* lonsdaleite Si, (10$\bar{1}$0) surface, hydrogen-terminated film, 16.6 Å thick: DFT (PBE) ionization energy 4.39 eV
* CuInTe$_2$ (P$\bar{4}$m2, tetragonal), 2D form, 1L: HSE06 hybrid DFT ionization energy 5.17 eV
* HfO$_2$, (101) slab, about 9 Å thick, with selenium in place of the outermost oxygen: TPSS ionization energy 5.88 eV
* Sc$_2$AlN$_3$ (Cmc2$_1$, orthorhombic), (100) surface, t$_{film}$ = 10.6 Å: DFT (PBEsol) ionization energy 2.77 eV
* α-GeSe (Pnma, orthorhombic), 2D form, 3 ML: r2SCAN meta-GGA ionization energy 4.72 eV; vs measured: GeSe (orthorhombic (GeS-type, Pnma)): ionisation energy = 5.47 eV (photoemission)
* GaP, (110) surface, t$_{film}$ = 9.6 Å: DFT (PBEsol) ionization energy 5.31 eV; vs measured: ionisation energy = 5.95 eV ((110) face)
* ordered Si$_{0.5}$Ge$_{0.5}$ (C2/c, monoclinic), (001) surface, hydrogen-terminated film, 4.8 Å thick: DFT (PBEsol) ionization energy 4.85 eV
* GaInAlN$_3$ (C2/m, monoclinic), (100) surface, t$_{film}$ = 22.5 Å: DFT (PBEsol) ionization energy 6.56 eV
* AlSb (F-43m), (110) surface, 17.6 Å film: LAK ionization energy 5.01 eV; vs measured: ionisation energy = 5.22 eV ((110) face)
* ordered W$_{0.5}$Mo$_{0.5}$Se$_2$ (C2/m, monoclinic), 2D form, 2 ML: PBE0@PBE ionization energy 5.56 eV
* H-LaBO$_3$, (010) surface, t$_{film}$ = 10.3 Å: HSE06@PBE ionization energy 7.62 eV
* ordered Sn$_{0.25}$Si$_{0.25}$Ge$_{0.5}$ (P3m1, trigonal), (11$\bar{2}$0) surface, hydrogen-terminated film, 6.1 Å thick: optB88-vdW ionization energy 5.18 eV
* PbFBr (P4/nmm, tetragonal), 2D form, 1L: vdW-DF ionization energy 7.45 eV
* PtZnO$_2$ (P4/nmm, tetragonal), 2D form, 1L: DFT (PBE) ionization energy 5.69 eV
* rocksalt SrTe (Fm$\bar{3}$m, cubic), (110) surface, t$_{film}$ = 7.0 Å: DFT (PBE) ionization energy 3.76 eV
* Mg$_2$Pt$_3$O$_8$ (R$\bar{3}$m, rhombohedral), (0001) surface, t$_{film}$ = 14.5 Å: HSE06@PBE ionization energy 7.98 eV
* ordered HgS$_{0.5}$Se$_{0.5}$ (P6$_3$mc, hexagonal), (10$\bar{1}$0) surface, t$_{film}$ = 3.8 Å: DFT (PBE) ionization energy 5.42 eV
* ordered Sn$_{0.5}$Si$_{0.5}$O$_2$ (Cmmm, orthorhombic), (010) surface, t$_{film}$ = 12.9 Å: DFT (PBEsol) ionization energy 7.32 eV
* β-GaS (P6$_3$/mmc, hexagonal), 2D form, 3 ML: PBE+D3(BJ) ionization energy 5.79 eV; vs measured: GaS (P63/mmc): ionisation energy = 6.5 eV (ultraviolet photoemission in ultrahigh vacuum)
* BP, 2D form: r2SCAN meta-GGA ionization energy 5.25 eV
* ordered Sr$_{0.75}$Ca$_{0.25}$CdBr$_4$, 2D form: HSE06 hybrid DFT ionization energy 8.23 eV
* Sb$_2$STe$_2$ (R3m, rhombohedral), 2D form, 1L: BLYP (remark: doubtful) ionization energy 4.58 eV
* ordered Sc$_{0.5}$Ga$_{0.5}$N (R$\bar{3}$m, rhombohedral), (10$\bar{1}$0) surface, t$_{film}$ = 3.6 Å: optB88-vdW ionization energy 4.66 eV
* ordered Cd$_{0.5}$Zn$_{0.5}$Cl$_2$ (P2/m, monoclinic), 2D form, 3 ML: DFT (PBE) ionization energy 7.83 eV
* Cd$_3$SeTe$_2$ (P3m1, trigonal), (11$\bar{2}$0) surface, t$_{film}$ = 6.7 Å: DFT-LDA ionization energy 5.49 eV
* ordered Sn$_{0.5}$Ge$_{0.5}$ (Pmma, orthorhombic), (001) surface, hydrogen-terminated film, 6.3 Å thick: DFT (PBE) ionization energy 4.97 eV
* AsSbSTe$_2$, 2D form, with +1.6% equibiaxial strain applied in the sheet plane: PBE+D3 (remark: doubtful) ionization energy 5.79 eV
* KCaCO3F (P-6m2), (11-20) surface, 12.7 Å film: PBE+D3(BJ) ionization energy 5.58 eV
* CaTlScN$_2$ (R3m, rhombohedral), (11$\bar{2}$0) surface, t$_{film}$ = 6.8 Å: HSEsol ionization energy 4.18 eV
* monoclinic Ag$_2$CO$_3$, (001) surface, t$_{film}$ = 4.9 Å: r2SCAN meta-GGA ionization energy 5.92 eV
* InP, (110) surface, t$_{film}$ = 16.6 Å: DFT (PBEsol) ionization energy 5.18 eV; vs measured: ionisation energy = 5.85 eV ((110) face, photoemission)
* orthorhombic tridymite (SiO$_2$) (C222$_1$, orthorhombic), (110) surface, t$_{film}$ = 4.3 Å: HSE06@PBE ionization energy 9.73 eV; vs measured: SiO2 (amorphous): ionisation energy = 9.4 eV